GGA-PBEsol predicts that ordered In₀.₆Al₀.₄P₀.₆As₀.₄ (space group Imm2, No. 44) (-2% biaxial strain in the (001) plane) (remark: without LO-TO splitting) has a highest zone-center phonon of 422 cm-1.
GGA-PBEsol predicts that ordered ZnGa₀.₅Al₁.₅O₄ (space group R3̄m, No. 166) (+1.2% biaxial strain in the (0001) plane) (remark: without LO-TO splitting) has a highest zone-center phonon of 716 cm-1.
r2SCAN meta-GGA predicts that K₂TeBr₃Cl₃ (space group Cm, No. 8) (on the lattice of Rb2TeBr3Cl3) (remark: without LO-TO splitting) has a highest zone-center phonon of 258 cm-1.
PET-OMAD-S+D3(BJ) (machine-learned potential) gives BeCd2HgSe4 (space group Pmm2) (remark: without LO-TO splitting) a highest zone-center phonon of 494 cm-1.
r2SCAN meta-GGA gives InAl₄As₃Bi₂ (space group Imm2, No. 44) (remark: without LO-TO splitting) a highest zone-center phonon of 349 cm-1.
r2SCAN meta-GGA predicts that Zn₂Rb₂OSe₂ (space group C2/m, No. 12) (remark: without LO-TO splitting) has a highest zone-center phonon of 652 cm-1.
r2SCAN meta-GGA gives Al₃Ga₄PAs₆ (space group R3m, No. 160) (+1.5% uniaxial strain along [0001]) (remark: without LO-TO splitting) a highest zone-center phonon of 405 cm-1.
r²SCAN+rVV10 predicts that ordered Sn₀.₅Ge₀.₅O (space group P4mm, No. 99) (-3% biaxial strain in the (001) plane) (remark: without LO-TO splitting) has a highest zone-center phonon of 556 cm-1.
r2SCAN meta-GGA predicts that ZrCa₆Se₈ (space group Fm3̄m, No. 225) (-1.2% biaxial strain in the (111) plane) (remark: without LO-TO splitting) has a highest zone-center phonon of 268 cm-1.
SG4 gives CuPt₆Sb (space group Fm3̄m, No. 225) (remark: without LO-TO splitting) a highest zone-center phonon of 203 cm-1.
r2SCAN meta-GGA predicts that Co4Ni4AsP3 (space group I4mm) (remark: without LO-TO splitting) has a highest zone-center phonon of 473 cm-1.
GGA-PBEsol predicts that Ru₂LaSb₂ (space group I4/mmm, No. 139) (remark: without LO-TO splitting) has a highest zone-center phonon of 253 cm-1.
GGA-PBEsol gives ordered Mg₀.₄Cd₀.₄Zn₀.₂Se (space group Imm2, No. 44) (remark: without LO-TO splitting) a highest zone-center phonon of 293 cm-1.
r2SCAN meta-GGA gives Ga3Al2PAs4 (space group R3m) (-2.4% uniaxial strain along [11-20], other dimensions held) (remark: without LO-TO splitting) a highest zone-center phonon of 394 cm-1.
GGA-PBEsol gives GaRbPH (space group P6₃mc, No. 186) (on the lattice of RbAlPH) (remark: without LO-TO splitting) a highest zone-center phonon of 1650 cm-1.
r2SCAN meta-GGA predicts that K₂HSCl (space group P2₁/m, No. 11) (remark: without LO-TO splitting) has a highest zone-center phonon of 2667 cm-1.
PET-OMAD-S (machine-learned potential) gives Sn₂HfGeO₈ (space group C2/m, No. 12) (remark: without LO-TO splitting) a highest zone-center phonon of 757 cm-1.
PET-OMat-S (machine-learned potential) predicts that MgSnO3 (space group P21/m) (-2.4% uniaxial strain along [010], other dimensions held) (remark: without LO-TO splitting) has a highest zone-center phonon of 696 cm-1.
GGA-PBEsol gives Al₂B₃P₅ (space group Imm2, No. 44) (remark: without LO-TO splitting) a highest zone-center phonon of 732 cm-1.
MACE-MPA-0 (machine-learned potential) predicts that Cd4Zn2SeS3Te2 (space group C2) (-4.5% biaxial strain in the (001) plane) (remark: without LO-TO splitting) has a highest zone-center phonon of 273 cm-1.
Stillinger-Weber (force field) gives Hg₄Zn₂Se₅Te (space group P3m1, No. 156) (+3% biaxial strain in the (10-10) plane, other dimensions held) (remark: without LO-TO splitting) a highest zone-center phonon of 293 cm-1.
PET-OMAD-S (machine-learned potential) predicts that TaB₂ (space group Pmmn, No. 59) (remark: without LO-TO splitting) has a highest zone-center phonon of 736 cm-1.
r2SCAN meta-GGA predicts that CaCu2As2 (space group P-3m1) (remark: without LO-TO splitting) has a highest zone-center phonon of 217 cm-1.
In experiments on unstrained WBaO4 (scheelite, I41/a), the highest zone-centre phonon is 926 cm⁻¹ (single crystal, 300 K, Raman scattering). PET-OMat-S (machine-learned potential) gives scheelite-type WBaO₄ (space group I4₁/a, No. 88) (+1.2% shear strain between [110] and [001]) (remark: without LO-TO splitting) a highest zone-center phonon of 869 cm-1.